{"compound": "Ca2Mn2AsCl5", "space_group": "#164", "method": "r2SCAN+U+rVV10", "average volume per atom [Å3/atom]": 25}
{"compound": "CsHg4Cl5", "space_group": "#8", "method": "r2SCAN+rVV10", "formation enthalpy [eV atom⁻¹]": -1.0}
{"compound": "LiMnCrF6", "space_group": "#15", "measured": "LiMnCrF6 (phase not stated): saturation moment per atom = 0.456 μB (4.2 K)", "method": "PBE", "largest atomic magnetic moment [μ_B]": 4.03, "saturation magnetization [T]": 0.70, "energy by which FM order is favored over the best competing order [meV per magnetic atom]": 14}
{"compound": "HgTeI", "space_group": "P21/c", "method": "HSE06", "calculated E_g (direct) [eV]": 1.01}
{"compound": "AgErSe2", "space_group": "#166", "method": "r2SCAN+rVV10", "formation enthalpy [eV atom⁻¹]": -1.4}
{"compound": "MnSiO3", "space_group": "#15", "measured": "MnSiO3 (rhodonite, P-1): formation enthalpy = -1319 kJ/mol (298.15 K)", "method": "r2SCAN+U", "formation enthalpy [eV atom⁻¹]": -2.7}
{"compound": "Sr4GeO6", "space_group": "#167", "system": "compare: mixture", "method": "LDA", "calculated E_g (LDA) [eV]": 3.01}
{"compound": "YFe3NiB", "space_group": "#191", "method": "r²SCAN", "density ρ [g/cc]": 6.89, "cohesion energy [eV atom⁻¹]": 5.02, "DOS at the Fermi level [per eV per atom]": 0.396}
{"compound": "BaPd2As2", "space_group": "#12", "measured": "BaPd2As2 (P4/mmm): band gap = 0 eV (a metal, no gap)", "method": "r²SCAN", "calculated VBM–CBM gap [eV]": 0.0}
{"compound": "MgSO3·5H2O", "space_group": "#1", "system": "no spin", "method": "r2SCAN+rVV10", "formation enthalpy [eV atom⁻¹]": -1.3}
{"compound": "CsRb2LuCl6", "space_group": "#225", "method": "r2SCAN0", "calculated VBM–CBM gap [eV]": 6.9}
{"compound": "Fe(OH)3·H2O", "space_group": "#7", "method": "r2SCAN+U+rVV10", "formation enthalpy [eV atom⁻¹]": -1.2}
{"compound": "Ag2RuNbO6", "space_group": "#148", "method": "r²SCAN", "formation enthalpy [eV atom⁻¹]": -1.4}
{"compound": "CsBaI3", "space_group": "#62", "method": "r2SCAN+rVV10", "magnetic moment per atom [μB per atom]": 0.0}
{"compound": "Tl3ScBr6", "space_group": "R-3", "method": "r2SCAN+rVV10", "average volume per atom [Å3/atom]": 34}
{"compound": "Rb2TiTeSe2", "space_group": "Cmcm", "method": "HSEsol", "formation enthalpy [eV atom⁻¹]": -1.3}
{"compound": "Li2BaPbF6", "space_group": "#225", "method": "HSE06", "formation enthalpy [eV atom⁻¹]": -3.1}
{"compound": "PbBiO2I", "space_group": "#107", "measured": "PbBiO2I (alloy, I4/mmm): band gap = 2.39 eV (optical absorption edge)", "method": "HSE06", "calculated VBM–CBM gap [eV]": 2.6}
{"compound": "Mn6Fe3NiGa2", "space_group": "#119", "method": "r²SCAN", "remark": "the magnetic order is undecided", "largest atomic magnetic moment [μ_B]": 3.62, "saturation magnetization [T]": 0.41, "Fermi-level spin polarization magnitude [%]": 56, "energy by which FM order is favored over the best competing order [meV per magnetic atom]": -92}
{"compound": "RbNaBe2F6", "space_group": "#12", "method": "TASK", "calculated difference between the minimum direct gap and the fundamental gap with the TASK functional [eV]": 0.14}
{"compound": "FeCoIrAl", "space_group": "P4/nmm", "method": "r²SCAN", "magnetic moment per atom [μB per atom]": 1.2}
{"compound": "YTi2C2", "space_group": "#164", "method": "r²SCAN", "formation enthalpy [eV atom⁻¹]": -0.6}
{"compound": "CeAuSb", "space_group": "#194", "method": "r²SCAN", "formation enthalpy [eV atom⁻¹]": -1.0}
{"compound": "FeNiP", "space_group": "#119", "method": "r²SCAN", "density ρ [g/cc]": 6.66, "E_compound − E_competing phases [meV per atom]": 46, "cohesion energy [eV atom⁻¹]": 4.62, "DOS at the Fermi level [per eV per atom]": 0.45}